Computed values

r²SCAN predicts that Li3PS3O in Cm has an average volume per atom of 17.0 Å³ per atom.
GGA-PBEsol predicts that SrAgSBr in P4/nmm, No. 129 has an average volume per atom of 24.8 Å³ per atom.
SevenNet-l3i5+D3(BJ) (machine-learned potential) gives ordered Rb0.8K0.2F in I4/mmm, No. 139 an average volume per atom of 22.0 Å³ per atom.
r²SCAN gives La2Cu3Ga6 in P-62m, No. 189 an average volume per atom of 19.0 Å³ per atom.
r2SCAN+D3(BJ) predicts that Ca2SCl2 in R-3m has an average volume per atom of 25.5 Å³ per atom.
SevenNet-0 (machine-learned potential) gives CaLa2RhO6 in R-3 an average volume per atom of 14.1 Å³ per atom.
GGA-PBEsol predicts that NiIr2Si2 in C2/m, No. 12 has an average volume per atom of 13.3 Å³ per atom.
GGA-PBEsol predicts that Ti5Te4 in I4/m, No. 87 has an average volume per atom of 20.7 Å³ per atom. As measured, it has a volume of 21.65 Å³/atom (diffraction).
GGA-PBEsol predicts that LiScIrSb in F-43m has an average volume per atom of 16.2 Å³ per atom.
r2SCAN+rVV10 gives Cs2RbFeF6 in Fm-3m an average volume per atom of 19.1 Å³ per atom.
GGA-PBEsol gives Li2LaSbO4 in Imma, No. 74 an average volume per atom of 13.6 Å³ per atom.
r²SCAN gives Ta4CoSi in P4/mcc, No. 124 an average volume per atom of 15.8 Å³ per atom.
r²SCAN gives Hf3Zn2 in P4/mmm, No. 123 an average volume per atom of 18.6 Å³ per atom.
r²SCAN predicts that AgSn2As3 in Cc, No. 9 has an average volume per atom of 27.8 Å³ per atom.
PET-OMat-S (machine-learned potential) predicts that Sr2Ti2Bi2OF2 in I4/mmm has an average volume per atom of 21.0 Å³ per atom.
GGA-PBEsol predicts that ErTiGe in P4/nmm has an average volume per atom of 20.4 Å³ per atom. Measurements on it find a volume of 20.07 Å³/atom (diffraction).
LDA predicts that Na2TeF6 in P312, No. 149 has an average volume per atom of 13.9 Å³ per atom.
GGA-PBEsol predicts that Ag3PtCu2Al10 in Amm2 has an average volume per atom of 15.2 Å³ per atom.
SevenNet-0 (machine-learned potential) predicts that La6Sn3O2 in I4/mmm, No. 139 has an average volume per atom of 29.3 Å³ per atom.
PET-OMat-S (machine-learned potential) predicts that Au2Al in Cmc21 has an average volume per atom of 17.5 Å³ per atom.
r2SCAN+rVV10 gives NiCu2Al in I-4m2 an average volume per atom of 11.5 Å³ per atom.
MACE-MPA-0 (machine-learned potential) gives Sc6GeTe5 in C2/m, No. 12 an average volume per atom of 25.1 Å³ per atom.
HSE gives SnO2 in Fd-3m, No. 227 an average volume per atom of 14.8 Å³ per atom. Experiment gives SnO2 (P42/mnm) a volume of 11.92 Å³/atom (diffraction).
HISS predicts that Ca2Pd6Ga in C2/m, No. 12 has an average volume per atom of 18.2 Å³ per atom.
r²SCAN gives BaSrMgIn in F-43m, No. 216 an average volume per atom of 37.2 Å³ per atom.
GGA-PBEsol predicts that Ba6Au3Sb2As in Immm, No. 71 has an average volume per atom of 32.1 Å³ per atom.
MACE-MPA-0 (machine-learned potential) predicts that PdAl in P2_13, No. 198 has an average volume per atom of 14.6 Å³ per atom.
GGA-PBEsol predicts that Co4Ni in Immm, No. 71 has an average volume per atom of 10.4 Å³ per atom.
Stillinger-Weber (force field) gives Cd3S2Se in P63mc an average volume per atom of 25.8 Å³ per atom.
PET-OMat-S (machine-learned potential) gives Ga2AlB2P5 in Cm, No. 8 an average volume per atom of 16.8 Å³ per atom.
r2SCAN+rVV10 gives MgZrN2 in I41/amd an average volume per atom of 11.4 Å³ per atom.
r2SCAN+D3(BJ)-ATM predicts that Y3Cu2Al in P4/mmm, No. 123 has an average volume per atom of 21.4 Å³ per atom.